Calculated properties

[HISS] CoPt2Ni3 in Cm, (010) surface plane, 6.6 Å thick layer (remark: doubtful): spin polarisation near the Fermi level = 1.16 %
[DFT-PBEsol] TaSi in P213, (001) surface, 7.5 Å film: γ_surf = 2.45 J/m^2
[hybrid DFT (HSE06)] NiCu2Al2 in R3m: DOS within ~0.4 eV of EF = 0.326 states/eV per atom
[BLYP] Mg3BN3 in P4/mmm, C on the N site (CN) (6-fold site), 1 out of 24: total magnetization of the cell = 1 μB, maximum spin magnetic moment on a single atom = 0.259 μB
[r²SCAN-L] LiCaGaF6 in P312, (11-20) surface plane, 10.2 Å thick layer: electron affinity (EA) = 2.80 eV
[DFT (r2SCAN)] Ta2Co3Sn in P63/mmc: lattice parameter along the a axis = 4.980 Å, c-axis lattice parameter = 7.813 Å, density = 13.01 g/cc, average nearest-neighbour interatomic distance = 2.506 Å, closest atom–atom distance = 2.320 Å
[DFT (r2SCAN)] ordered MgS0.25Te0.75 in Pmn21, O on the S site (OS), 1 out of 4 (remark: doubtful): substitution energy = -1.38 eV
[DFT (r2SCAN)] CoCu4NiAl6 in P2/m: ΔH_mix relative to Co5NiAl6 (P2/m) and Cu5NiAl6 (P2/m) = -21.93 meV/atom
[DFT (LDA)] Mo2Se3Te in Pm, sheet, 2 layers: DOS within ~0.2 eV of EF = 0.230 states/eV per atom
[DFT-PBEsol] CaMgIn in P4/nmm, (100) surface plane, 13.3 Å thick layer: work function φ = 3.30 eV
[optB88-vdW] Hf2Zr2VSe10 in C2/m, ultrathin sheet, 2 layers thick: net magnetic moment μ = 0.08 μB/atom
[HISS] K2MnCl4Br2 in I4/mmm, (101) surface, 11.3 Å film: computed Eg = 1.76 eV
[AM05] CaNi3Si2 in P6/mmm, Ge on the Si site (GeSi), 1 out of 12 (remark: doubtful: it includes the strain energy of another functional's geometry): substitution energy = 0.53 eV
[DFT-PBEsol] TiNiSi2 in P4/nmm, (101) surface plane, 9.8 Å thick layer: work function φ = 4.87 eV
[DFT-PBEsol] W2TiSi2C5 in P3m1: DOS within ~0.4 eV of EF = 0.434 states/eV per atom
[DD-RSH-CAM] CaIn2O4 in Cmcm, neutral O vacancy (next to 2 Ca and 3 In), 28-atom cell (remark: doubtful): computed widest band gap in the vicinity of the Fermi level = 2.267 eV; vs lab value: undoped CaIn2O4 (orthorhombic, Pnma): band gap = 3.88 eV (powder, diffuse reflectance)